PET-OMAD-S (machine-learned potential) gives tantalum niobium molybdenum carbide (TaNbMo2C4) in Cm a volume of 10.7 Å³/atom.

r²SCAN predicts that MgCdHg2Se4 in P4mm has a volume of 23.0 Å³/atom.

r²SCAN gives La2Se3S in Imm2 a volume of 29.1 Å³/atom.

r²SCAN predicts that lutetium scandium hafnium nitride (LuSc3HfN4) in Cm has a volume of 13.3 Å³/atom.

PBEsol predicts that intermetallic MnFe2Pd3Ni3 in R32 has a volume of 12.5 Å³/atom.

Experiment gives CsAlCl4 (Pnma) a volume of 32.35 Å³/atom (diffraction). r2SCAN+rVV10 predicts that cesium aluminum chloride (CsAlCl4) in Pnma has a volume of 31.1 Å³/atom.

SevenNet-0 (machine-learned potential) gives La2Y2Ge2O in I4/mmm a volume of 24.7 Å³/atom.

r²SCAN predicts that cesium scandium manganese bromide (CsScMnBr6) in P312 has a volume of 37.9 Å³/atom.

r²SCAN predicts that intermetallic Pt12AlGa3 in P-42m has a volume of 14.9 Å³/atom.

LDA predicts that Ta2MoWS8 in Pmm2 has a volume of 17.6 Å³/atom.

r²SCAN gives Sc4SnGeN in Cmcm a volume of 19.4 Å³/atom.

SevenNet-l3i5 (machine-learned potential) predicts that Ca7ZnRu2O12 in R32 has a volume of 12.8 Å³/atom.